formula, symmetry, case, theory, V/N [Å³ per atom], experiment
hexagonal WP (tungsten phosphide), No. 187, -, SCAN, 14.3, WP (Pnma): volume 14.39 Å³/atom (diffraction)
Li3Ge, Fm-3m, -, RPBE, 15.6, -
monoclinic RuNiGe2, No. 4, -, PBE, 13.8, -
rhombohedral LiInTe2 (lithium indium telluride), No. 160, +2% biaxial strain in the (0001) plane, PET-OMat-S+D3(BJ) (machine-learned potential), 32.4, -
trigonal MnMg4S5, No. 156, -, PBE, 22.9, -
rhombohedral InCrO3, No. 161, -2% biaxial strain in the (10-10) plane, MACE-MPA-0 (machine-learned potential), 11.3, -
trigonal La2Au2GeSn, No. 156, -, rSCAN, 25.2, -
Zn2SeTe, P3m1, at 8 GPa, PW91, 23.5, -
rhombohedral In5P2Sb3, No. 160, -0.75% biaxial strain in the (11-20) plane, PBEsol, 30.5, -
Ti8Si5Ge3, Pm, -, PBE, 15.6, -
tetragonal In2Ga2Al3P7, No. 119, -, r²SCAN, 21.8, -
trigonal HfSiC2, No. 156, -, PET-OMAD-S (machine-learned potential), 13.0, -
monoclinic TiRu3O8, No. 12, -1% uniaxial strain along [001], GFN1-xTB (tight binding), 10.1, -
8H-zinc sulfide, -, -, Stillinger-Weber (force field), 19.7, "volume 19.71 Å³/atom (8-layer polytype, diffraction)"
HfTiB2, Pmc21, -3% biaxial strain in the (001) plane, PBEsol, 11.1, -
trigonal In3GaTe2S2, No. 156, +1.5% biaxial strain in the (0001) plane, r2SCAN+D3(BJ), 30.3, -